Calculations on rock-salt MgS with r²SCAN yield a ν (Hill average) of 0.222, a polycrystalline longitudinal sound velocity of 7.818 km s⁻¹, a S-wave velocity of the polycrystalline material of 4.676 km s⁻¹ and a Θ_D (elastic) of 593.3 K.
With GGA-PBEsol, we obtain for NaCuAs [#194] an average DOS within approximately ±0.2 eV of the Fermi level of 0.637 states/eV per atom.
Calculations on Re3Ir [I4/mmm] (+2% biaxial strain in the (001) plane) with GGA-PBEsol yield an average DOS within approximately ±0.2 eV of the Fermi level of 0.807 states/eV per atom, a mean Fermi velocity ⟨v_F⟩ of 5.387 10⁵ m/s, a strain energy of 23.10 meV atom⁻¹ and an average in-plane stress (σ_xx + σ_yy)/2 (tensile > 0) of 12.04 GPa.
With r²SCAN, we obtain for Ca2ZrSnO6 [#225] an enthalpy of formation of -2.93 eV per atom.
Calculations on Bi3SbSeTe5 [Pm] with PBE+D3(BJ) (remark: doubtful: the gap is so narrow that the bands may be inverted) yield a hole effective mass m_h* harmonically averaged over directions of 0.087 mₑ.
Calculations on HfSn3O8 [#65] with r²SCAN yield an electron band mass of 0.23 mₑ.
Calculations on Lu2O3 [#164] with GGA-PBEsol yield a volume of 12.2 Å3/atom. In experiments on Lu2O3 (I213), the volume is 14.02 Å³/atom (diffraction).
Calculations on ordered YMg1.5Zn2.5 [#38] with r²SCAN yield an enthalpy of formation of -0.17 eV per atom.
Calculations on ordered Hf0.5Zr0.5S2 [#164] with PBE+D3(BJ) yield a unit-cell edge length a of 3.616 angstrom, a cell length c of 11.47 angstrom, a ρ of 5.087 g cm⁻³, a ⟨d_NN⟩ of 2.546 angstrom, a min. Zr–1NN distance of 2.553 angstrom and a maximum distance from Zr to its first-shell neighbors of 2.553 angstrom.
Calculations on Rh2Cu [#140] with GGA-PBEsol yield a volume of 13.4 Å3/atom.
With PBE+D3(BJ), we obtain for Si2GeO6 [#21] ((010)-plane biaxial strain: -1%) a calculated E_g^dir of 4.564 eV.
With GGA-PBEsol, we obtain for wurtzite InAs [#186] (+1% biaxial (11-20) strain at constant perpendicular cell length) a ⟨d_NN⟩ of 2.650 angstrom, a min. As–1NN distance of 2.650 angstrom and a maximum distance from As to its first-shell neighbors of 2.665 angstrom.
With HSE, we obtain for Y2AlN3 [#71] a calculated band gap of 1.63 eV.
With LDA, we obtain for CoPt [#51] an average DOS within approximately ±0.2 eV of the Fermi level of 1.043 states/eV per atom, a mean Fermi velocity ⟨v_F⟩ of 3.175 10⁵ m/s, an electron spin polarization in an energy window around E_F of -57.45 % and a largest atomic spin magnetic moment of 1.898 μB. When CoPt (P4/mmm) is measured, the ordered moment is 1.7 μB (powder, for Co, neutron diffraction).
Calculations on HfWO4 [#12] with MACE-MPA-0 (machine-learned potential) (remark: doubtful: it relaxed to a cell whose proportions differ from the given one's by over 8%) yield a bulk elastic modulus of 143 GPa.
Calculations on HfZr2TiO8 [#6] ((100)-plane biaxial strain: -0.75%) with GGA-PBEsol (remark: doubtful) yield an electron band mass of 3.09 mₑ.
With r²SCAN, we obtain for NiTi [P21/m] (-3% biaxial strain in the (010) plane) an average DOS within approximately ±0.2 eV of the Fermi level of 0.529 states/eV per atom, a mean Fermi velocity ⟨v_F⟩ of 2.225 10⁵ m/s, a strain energy of 16.15 meV atom⁻¹ and an average in-plane stress (σ_xx + σ_yy)/2 (tensile > 0) of -6.915 GPa.
Calculations on ordered Hf0.2Zr0.8N [#166] with r²SCAN (remark: doubtful: it includes the strain energy of another functional's geometry) yield an enthalpy of formation of -1.99 eV per atom.
Calculations on 2H-WS2 [P63/mmc] (+1.5% biaxial strain in the (0001) plane) with rVV10 yield a calculated band gap of 0.83 eV. Experiment gives WS2 (layered van der Waals crystal, P63/mmc) a band gap of 1.4 eV (300 K, ionic liquid-gated ambipolar transistor transfer curves).
Calculations on Mn3InN [#221] with HSE yield a calculated band gap of 0.00 eV.
Calculations on rutile VO2 [#136] with GGA-PBEsol yield a net magnetic moment μ of 0.33 μB per atom.
Calculations on NbTi3O8 [C222] (+4.5% shear strain between [100] and [010]) with GGA-PBE yield a net magnetic moment μ of 0.04 μB per atom.
With MACE-MPA-0 (machine-learned potential), we obtain for Li4Fe4PAs3 [#38] a softest optical mode frequency at q = 0 (negative if unstable) of 81.43 1/cm.
Calculations on Li2PbSb2O7 [#139] with GGA-PBE (remark: doubtful: the gap is so narrow that the bands may be inverted) yield a hole effective mass m_h* harmonically averaged over directions of 1.408 mₑ.
With GGA-PBEsol, we obtain for Ca2Mg2OF6 [#59] (+2% biaxial (001) strain at constant perpendicular cell length) an electron band mass of 0.50 mₑ.
Calculations on a nanosheet of TaWS2Se2 (+0.8% in-plane uniaxial strain perpendicular to the shortest lattice vector) with GGA-PBE (remark: doubtful) yield an electron work function of 5.53 eV.
With LDA, we obtain for BiScO3 [I4/mcm] (remark: doubtful: it includes the strain energy of another functional's geometry) an enthalpy of formation of -2.56 eV per atom.
Calculations on Ge2Ga2O5 [#164] with r²SCAN (remark: doubtful: it includes the strain energy of another functional's geometry) yield an enthalpy of formation of -1.19 eV per atom.
With SCAN, we obtain for Rb2Te [#194] a calculated band gap of 2.30 eV. Experimentally, Rb2Te (phase not stated) has a band gap of 3.3 eV.
With GGA-PBE, we obtain for Al3As2Sb [#156] (-4.5% biaxial (11-20) strain at constant perpendicular cell length) a calculated E_g^dir of 0.759 eV.
With LDA, we obtain for ordered Sc0.5Ga0.5N [#123] a C44 of 156.8 GPa.
With PBE+D3(BJ), we obtain for AsGaSe2Te [#160] an enthalpy of formation of -0.17 eV per atom.